DFT results

## PdSi (palladium silicide) (space group Pm-3m)
RPA@r2SCAN results
formation enthalpy: -0.2 eV/atom
measured: PdSi (Pnma): formation enthalpy = -57.7 kJ/mol (298 K)

## Cd2Hg4Se3S3 (space group P1)
PET-OMAD-S (machine-learned potential) results
formation enthalpy: -0.3 eV/atom

## YFeB (yttrium iron boride) (space group P4/nmm)
DFT (LDA) results
remark: doubtful
mean atomic volume: 15 Å³/atom

## Ga2Al4Sb5As (space group Cm)
PET-MAD-S 1.6 (machine-learned potential) results
B0: 53 GPa

## Ra2Sr2SiGe (space group P-4m2)
AK13 results
orientationally averaged electronic relative permittivity εr,∞: 8.464
long-wavelength index of refraction (isotropic average): 2.909

## SnFeH (tin iron hydride) (space group Pmma)
HISS results
density of states N(E) averaged over approximately EF ± 0.2 eV: 0.197 states/eV per atom
electron spin polarization in an energy window around EF: 2.32 %
maximum local spin moment: 2.144 μ_B

## δ-Al3Ni2
MACE-MPA-0 (machine-learned potential) results
mean atomic volume: 14 Å³/atom

## demicheleite-(Cl) (BiSCl)
r2SCAN+D4 results
reciprocal of the direction-averaged inverse hole effective mass: 0.818 m_0

## PbB2O4 (space group Cccm)
vdW-DF-cx results
reciprocal of the direction-averaged inverse hole effective mass: 1.581 m_0

## CaSn2Zn3O6 (space group P4mm)
r2SCAN+D3(BJ) results
calculated Eg: 0.0 eV

## AlGeTaO6 (space group P42nm)
r2SCAN0 results
calculated smallest direct gap: 4.903 eV

## Ru2NiGe2 (ruthenium nickel germanide) (space group I4mm)
DFT (r2SCAN) results
formation enthalpy: -0.1 eV/atom

## Y4SiO8 (space group C2/m)
DFT (r2SCAN) results
theoretical density: 4.783 g/cm³
mean NN distance: 2.026 Å
lattice constant a: 13.71 Å
b lattice parameter: 3.329 Å
c lattice constant: 9.832 Å
angle between the a and c axes of the conventional cell: 127.7 deg

## V4CrMn (space group P4/mmm)
DFT-PBEsol results
formation enthalpy: -0.2 eV/atom

## Mg-Cd-Sc-Ga compound MgCd2Sc6Ga3 (space group C2/m)
DFT (r2SCAN) results
formation enthalpy: -0.5 eV/atom

## Fe-Co-In compound Fe5Co6In (space group Immm), +1.6% biaxial strain in the (001) plane
MACE-MPA-0 (machine-learned potential) results
E(ε) − E(0): 6.877 meV per atom
⟨σ∥⟩ (tension positive): 5.396 GPa

## Ta-Hf compound TaHf6 (space group I4/mmm)
DFT-PBEsol results
remark: doubtful
density of states N(E) averaged over approximately EF ± 0.2 eV: 1.494 states/eV per atom

## pyrochlore PbSnO3
r2SCAN+SOC results
calculated Eg: 0.0 eV
measured: band gap = 2.8 eV (powder, UV-vis diffuse reflectance)

## LiCd2GaTe4 (lithium cadmium gallium telluride) (space group I-42m)
PBE0 results
calculated Eg: 2.7 eV

## Ni-Zn-Ga compound Ni9ZnGa2 (space group P4/mmm)
PET-OMat-S (machine-learned potential) results
minimum optical phonon frequency ω_min at the Γ point (imaginary modes negative): 98.16 cm^-1

## Ru-Ni compound Ru2Ni (space group Pnma), on the lattice of Co2Ni
DFT (r2SCAN) results
mean NN distance: 2.435 Å
avg. NN distance at the Ru site (12 neighbors): 2.470 Å

## EuCu4P3 (space group P4/mmm)
hybrid DFT (HSE06) results
magnetic moment: 0.9 μ_B/atom

## C20H20S2 (space group P-1), at 1 GPa
HSE06+D3 results
mean atomic volume: 9 Å³/atom
measured: C20H20S2 (P-1) at ambient pressure: volume = 10.03 Å³/atom (300 K, diffraction)

## CaMnAsH (space group P4/nmm), at 5 GPa
hybrid DFT (HSE06) results
magnetic moment: 0.6 μ_B/atom

## RbNa5As2 (rubidium sodium arsenide) (space group Immm), -0.5% biaxial strain in the (010) plane
PBE0 results
calculated Eg: 0.9 eV

## SbGaBr6 (space group R-3)
SevenNet-0 (machine-learned potential) results
Hill shear modulus: 11.13 GPa
VRH-averaged elastic modulus E: 25.88 GPa
elastic stiffness constant C11: 22.52 GPa
elastic stiffness constant C12: 0.44 GPa
elastic stiffness constant C13: 10.34 GPa
elastic stiffness constant C33: 39.98 GPa

## Ba3CaSi2O9 (space group P-3m1)
MACE-MPA-0 (machine-learned potential) results
minimum optical phonon frequency ω_min at the Γ point (imaginary modes negative): -314.8 cm^-1

## CaSnC2O6 (space group R-3)
DFT (LDA) results
threshold energy for strong absorption (10 per micrometer): 3.451 eV
589 nm reflectivity: 13.06 %
n(589 nm): 2.132
extinction coefficient at 589 nm: 0.000
n(193 nm): 2.305
extinction coefficient at 193 nm: 1.027

## Hg4Se3S (space group Cm)
r2SCAN+D3(BJ) results
formation enthalpy: -0.2 eV/atom

## C18H14O2S2 (space group P-1)
HSE06+D3(BJ) results
mean atomic volume: 10 Å³/atom
measured: volume = 10.94 Å³/atom (293 K, diffraction)

## InAl4Sb2As3 (space group I-4m2)
DFT (LDA) results
formation enthalpy: -0.3 eV/atom

## A-type Pu2O3
DFT-PBEsol results
lattice constant a: 3.723 Å
c lattice constant: 5.834 Å
theoretical density: 12.71 g/cm³
mean NN distance: 2.318 Å
shortest bond length from O to its first coordination sphere: 2.255 Å
maximum first-shell O–neighbour separation r_max: 2.570 Å
measured: a = 3.84, c = 5.957 Å (diffraction), density = 11.47 g/cm³ (β, theoretical (X-ray) density)